Simulation summary

AsF₆K₃ (space group P2₁/c) by HSE06 => theoretical Eg (direct) 6.05 eV, theoretical band gap with SOC 6.02 eV
Cs₂LiPuCl₆ (cesium lithium plutonium chloride) (space group Fm-3m) by HSE06 => theoretical Eg (direct) 3.73 eV
SrYAuSe2S (space group Cmcm) by r²SCAN => theoretical Eg (direct) 1.59 eV, theoretical band gap with SOC 1.54 eV
GeO₅SrTi (space group C2/c) by HSE06 => theoretical Eg (direct) 4.54 eV, theoretical band gap with SOC 4.44 eV
CsNa₂LiH₄ (cesium sodium lithium hydride) (space group Cmcm) by HSE06 => theoretical Eg (direct) 4.20 eV, theoretical band gap with SOC 4.17 eV
Am(HF)(BF4)2F (space group P21/m) by HSE06 => theoretical Eg (direct) 3.50 eV
C₁₃H₁₄ClN (space group P2₁) by r²SCAN+rVV10 => theoretical Eg (direct) 2.93 eV
BaOSeZn (space group Cmcm) by HSE06 => theoretical Eg (direct) 3.01 eV, theoretical band gap with SOC 2.98 eV
C₅H₈LiNO₄ (space group P2₁2₁2₁) by HSE06 => theoretical Eg (direct) 6.39 eV, theoretical band gap with SOC 6.32 eV
ErW(CN)₈·4H₂O (space group P4/nmm) by HSE06 (remark: 4f levels left out) => theoretical Eg (direct) 2.01 eV
K-Sn-Bi compound KSnBi (space group P6₃mc) by HSE06 => theoretical Eg (direct) 0.25 eV, theoretical band gap with SOC 0.12 eV, theoretical smallest direct gap including spin–orbit coupling (SOC) 0.20 eV
Li₂AgNp₃S₈ (lithium silver neptunium sulfide) (space group R3m) by HSE06 => theoretical Eg (direct) 1.20 eV
CeNiPuO₆ (cerium nickel plutonium oxide) (space group P-31c) by HSE06 => theoretical Eg (direct) 2.35 eV
Br₅ClV₂ (space group P1) by HSE06 => theoretical Eg (direct) 2.63 eV
Cs₄O₁₇Pa₃Si₄ (space group C2/m) by HSE06 => theoretical Eg (direct) 0.21 eV
CdZn3Se4 (space group P-4m2) by HSE06 => theoretical Eg (direct) 2.11 eV, theoretical band gap with SOC 1.97 eV, theoretical smallest direct gap including spin–orbit coupling (SOC) 1.97 eV; vs experimental value: CdZn3Se4 (alloy, F-43m): band gap 2.46 eV (film, 15 K, photoluminescence)
Ca₂ScTcO₆ (calcium scandium technetium oxide) (space group P2₁/c) by HSE06 => theoretical Eg (direct) 1.42 eV
PS₂ScSe₂ (space group P-1) by HSE06 => theoretical Eg (direct) 2.05 eV, theoretical band gap with SOC 1.96 eV
Mg₂PuIrO₈ (magnesium plutonium iridium oxide) (space group Cmmm) by HSE06 => theoretical Eg (direct) 0.87 eV
Ag2CuPt2O6 (space group C2/m) by r²SCAN+U => theoretical Eg (direct) 1.43 eV, theoretical band gap with SOC 1.30 eV
C₃FLuNa₄O₉ (space group Cc) by HSE06 => theoretical Eg (direct) 6.61 eV, theoretical band gap with SOC 6.59 eV
Cs2AsOF5 (space group I4mm) by r²SCAN => theoretical Eg (direct) 4.26 eV
CsIn2NpBr6 (space group R3) by r²SCAN+U => theoretical Eg (direct) 2.70 eV, theoretical band gap with SOC 2.73 eV
YPd₂F₁₁ (yttrium palladium fluoride) (space group I4/mcm) by HSE06 => theoretical Eg (direct) 3.41 eV, theoretical band gap with SOC 3.37 eV